AcLuSe₃ [Cmcm, no. 63] was studied in OFR2, where its calculated lowest direct band-gap energy E_dir equals 1.240 eV. Within SevenNet-l3i5 (machine-learned potential), YTaGa [P4/nmm, no. 129] is found to have a second-order elastic constant C44 of 10.90 GPa and a VRH Poisson's ratio of 0.404. Within r2SCAN meta-GGA, ScSb2InO6 [R3] (remark: doubtful) is found to have a static relative permittivity of 10. Within HSE06 hybrid DFT, Nb₈V [I4/mmm, no. 139] is found to have a calculated E_gap of 0.0 eV. NaGaS₂ [P-3m1, no. 164] (in the unit cell of NaInS₂) was studied in evGW0@r2SCAN, where its calculated lowest direct band-gap energy E_dir equals 3.086 eV. Within MACE-MPA-0 (machine-learned potential), PbTe [P63/mmc] (+2.4% biaxial strain in the (11-20) plane, other dimensions held) is found to have an E_strain of 10.70 meV atom⁻¹ and an average in-plane stress (tensile positive) of 1.882 GPa. ZrIrSi [Pnma] was studied in GGA-PBEsol (remark: doubtful: the average over energy may be far from the value at the Fermi level itself, and can even change the other way), where its density of electronic states g(E) within roughly 0.4 eV on either side of the Fermi level equals 0.532 states/eV per atom. SrCaPbSnO₆ [Pc, no. 7] was studied in r2SCAN+rVV10, where its volume per atom equals 13 Å³ per atom. NiCu₂ [P-3m1, no. 164] (uniaxially strained by +0.75% along [11-20]) was studied in GGA-PBEsol (remark: without LO-TO splitting), where its highest optical phonon frequency at Γ equals 265 cm^-1. Within GGA-PBEsol, orthorhombic MgSiN2 [Pna21] (-0.8% biaxial strain in the (001) plane) is found to have a static relative permittivity of 9. As measured, unstrained MgSiN2 (Pna21) has a static permittivity of 10 (powder). Sr8N4Se [F-43m] was studied in HSE06 hybrid DFT, where its volume per atom equals 28 Å³ per atom. low cristobalite (SiO₂) was studied in HSEsol, where its calculated E_gap equals 7.4 eV. As measured, SiO2 (phase not stated) has a band gap of 9.0 eV (indirect). Within HSE06 hybrid DFT, Ir₄SbAs₃Se₄ [R3, no. 146] is found to have a calculated E_gap of 2.0 eV. Ca₆Mg₂N [Fm-3m, no. 225] was studied in GGA-PBEsol, where its bulk modulus equals 29 GPa. Within PBEsol+DMFT, WCo [Pmma, no. 51] is found to have a largest screened d-shell local moment in the paramagnetic phase of 0.167 μB, a max. instantaneous d moment of 1.467 μB and a quasiparticle mass enhancement of 1.240. KScS₂ [P-3m1, no. 164] was studied in HSE06 hybrid DFT, where its electron band mass equals 0.76 m_0. Y2ZnSb [Amm2] was studied in GGA-PBEsol, where its density of electronic states g(E) within roughly 0.2 eV on either side of the Fermi level equals 0.749 states/eV per atom, its average band velocity magnitude at EF equals 3.087 10⁵ m/s, its polycrystalline shear modulus in the Voigt-Reuss-Hill approximation equals 44.05 GPa, its polycrystalline Young's modulus (Hill) equals 110.1 GPa, its direction-averaged ωp equals 2.966 eV and its ρ × λ (directional average) equals 19.64 10⁻¹⁶ Ω m². Sr₂Cu₂ZnO₂Se₂ [I4/mmm, no. 139] was studied in HSE06 hybrid DFT, where its volume per atom equals 17 Å³ per atom. In₂GaTeSe₂ [P3m1, no. 156] (uniaxially strained by +1.6% along [11-20]) was studied in r2SCAN+D3(BJ), where its E_strain equals 1.435 meV atom⁻¹ and its uniaxial stress (+ tensile, − compressive) equals 0.950 GPa. Within PET-OMAD-S (machine-learned potential), cubic SrF2 [Fm-3m] is found to have a Tr(κL)/3 at 300 K of 7.442 W m⁻¹ K⁻¹ and a κl,avg (300 K, no isotope scattering) of 7.452 W m⁻¹ K⁻¹. In experiments on it, the thermal conductivity is 0.1 W/(cm K). CsAg₂F₃ [Immm, no. 71] was studied in vdW-DF3-opt2, where its enthalpy of formation equals -1.6 eV/atom. Within HSE06 hybrid DFT, Na₃ClBr₂ [P-3m1, no. 164] (remark: without LO-TO splitting) is found to have a highest optical phonon frequency at Γ of 211 cm^-1. Within r2SCAN meta-GGA, scheelite-type CaMoO₄ (uniaxially strained by -1.5% along [110]) is found to have a calculated lowest direct band-gap energy E_dir of 3.769 eV. Measurements on unstrained CaMoO4 (I41/a) find a band gap of 4.76 eV (single crystal, optical absorption edge). Ba4Ag3AuSb4 [C2] was studied in r2SCAN+SOC (remark: doubtful: it includes the strain energy of another functional's geometry), where its mixing energy relative to BaAgSb and BaAuSb in the I41md structure equals 1.722 meV atom⁻¹. TiNbMoCu [F-43m, no. 216] (+1% biaxial (001) strain at constant perpendicular cell length) was studied in PET-MAD-S 1.6 (machine-learned potential), where its E_strain equals 3.472 meV atom⁻¹ and its average in-plane stress (tensile positive) equals 3.493 GPa. Within r2SCAN meta-GGA, DyNi2O6 [P-31m] is found to have a harmonic average of the effective mass of holes over crystal directions of 3.528 m_0 and a largest local spin magnetic moment μ_spin of 5.043 μB. Within HSE06 hybrid DFT, NaBiHf2O6 [Imm2] is found to have a calculated lowest direct band-gap energy E_dir of 4.472 eV. YTi2Rh3 [P4/mmm] was studied in DFT-LDA, where its enthalpy of formation equals -0.8 eV/atom. ThSi2-type YSi2 [I41/amd] (-3% uniaxial strain along [100]) was studied in HISS, where its calculated E_gap equals 0.0 eV. In the lab, unstrained YSi2 (phase not stated) shows a band gap of 0 eV (metallic, no gap). Within PBEsol+U, LiRuF6 [P312] (remark: without LO-TO splitting) is found to have a highest optical phonon frequency at Γ of 642 cm^-1. Mg₂NiAu [Fm-3m, no. 225] was studied in SCAN+rVV10, where its enthalpy of formation equals -0.5 eV/atom. MgO [R-3m, no. 166] was studied in GW (G0W0@r2SCAN), where its calculated lowest direct band-gap energy E_dir equals 6.785 eV. Measurements on MgO (Fm-3m) find a band gap of 7.8 eV (direct).